Computed values

TaWC2 (space group P4/mmm) by GGA-PBEsol => volume 11 Å³/atom
Mn2Ge2Se3Te (space group No. 6) by rev-vdW-DF2 => volume 22 Å³/atom
Li7Sn2 (space group No. 65), +1% uniaxial strain along [010] by GGA-PBEsol => volume 17 Å³/atom [lab value: unstrained Li7Sn2 (Cmmm): volume = 17.84 Å³/atom (diffraction)]
t-Te, -1% biaxial strain in the (0001) plane by GGA-PBEsol => volume 31 Å³/atom [lab value: unstrained Te (P3121): volume = 33.94 Å³/atom (diffraction)]
Cd2SSe (space group P3m1) by GGA-PBE => volume 28 Å³/atom
MgZn2S2Se (space group P3m1), +1.5% biaxial strain in the (0001) plane by revPBE => volume 23 Å³/atom
WMoPt2 (space group Pm), +1.5% uniaxial strain along [001] by GGA-PBEsol => volume 15 Å³/atom
Pb3CdSeTe3 (space group No. 47) by GFN1-xTB (tight binding) => volume 29 Å³/atom
Pb2SnTiO6 (space group P4/mmm) by MACE-MPA-0 (machine-learned potential) => volume 13 Å³/atom
In2CN (space group R-3m) by PET-OMat-S (machine-learned potential) => volume 14 Å³/atom
Pd (space group No. 63) by GFN1-xTB (tight binding) => volume 16 Å³/atom [lab value: Pd (Fm-3m): volume = 14.75 Å³/atom (diffraction)]
PbF4 (space group No. 139), at 8 GPa by r2SCAN+D3(BJ) => volume 12 Å³/atom [lab value: PbF4 (I4/mmm) at ambient pressure: volume = 14.48 Å³/atom (diffraction)]
SrW6O18 (space group No. 191) by PET-MAD-S 1.6 (machine-learned potential) => volume 14 Å³/atom
1T-PtTe2 by vdW-DF-cx => volume 25 Å³/atom [lab value: volume = 24.43 Å³/atom (diffraction)]
ordered Ba0.5Sr0.5Si2 (space group No. 119), -1.5% biaxial strain in the (001) plane by GGA-PBEsol => volume 23 Å³/atom
K2TiMoO6 (space group P4/mmm), at 20 GPa by GGA-PBE => volume 11 Å³/atom
hexagonal close-packed Sn, at 4.5 GPa by GGA-PBE => volume 26 Å³/atom [lab value: Sn (I41/amd) at ambient pressure: volume = 27.06 Å³/atom (298 K, diffraction)]
ScRuGe (space group No. 189), -3.6% biaxial strain in the (0001) plane by DFT-LDA => volume 15 Å³/atom
ordered AlAs0.5Sb0.5 (space group No. 115), -1% uniaxial strain along [110] by GGA-PBE => volume 27 Å³/atom
BaSrHf2O6 (space group No. 123), -1% biaxial strain in the (100) plane by PET-OMat-S (machine-learned potential) => volume 14 Å³/atom
TaWMoN3 (space group No. 146), -0.75% biaxial strain in the (0001) plane by PET-MAD-S 1.6 (machine-learned potential) => volume 10 Å³/atom
SrAl2ZrO6 (space group P4/mmm) by r2SCAN+rVV10 => volume 10 Å³/atom
Y4HfZrO10 (space group No. 38), +1.5% biaxial strain in the (100) plane by SevenNet-0 (machine-learned potential) => volume 16 Å³/atom
ordered Si0.1Ge0.9 (space group No. 44), -1.5% biaxial strain in the (100) plane by SevenNet-l3i5 (machine-learned potential) => volume 23 Å³/atom
Mn3NiN (space group No. 221) by SCAN (remark: doubtful) => volume 12 Å³/atom [lab value: volume = 11.74 Å³/atom (diffraction)]
Ti2WAl5 (space group No. 25) by PET-OMat-S (machine-learned potential) => volume 16 Å³/atom
HfVO4 (space group I-4m2), started as Imm2 by DFT-LDA => volume 12 Å³/atom
MnB2 (space group No. 191), -0.8% biaxial strain in the (0001) plane by GGA-PBEsol => volume 7 Å³/atom [lab value: unstrained MnB2 (P6/mmm): volume = 7.92 Å³/atom (diffraction)]
Zn2SnSe2Te (space group No. 156), at 1.5 GPa by PET-MAD-S 1.6 (machine-learned potential) => volume 26 Å³/atom
HfSSe (space group P21/m), +0.8% uniaxial strain along [001] by SevenNet-l3i5+D3(BJ) (machine-learned potential) => volume 23 Å³/atom
TlBiSeTe (space group R3m), -1% biaxial strain in the (0001) plane by GGA-PBEsol => volume 31 Å³/atom
ellisite (Tl3AsS3) (space group No. 160), at 2 GPa by rSCAN => volume 26 Å³/atom [lab value: Tl3AsS3 (R3m) at ambient pressure: volume = 26.41 Å³/atom (diffraction)]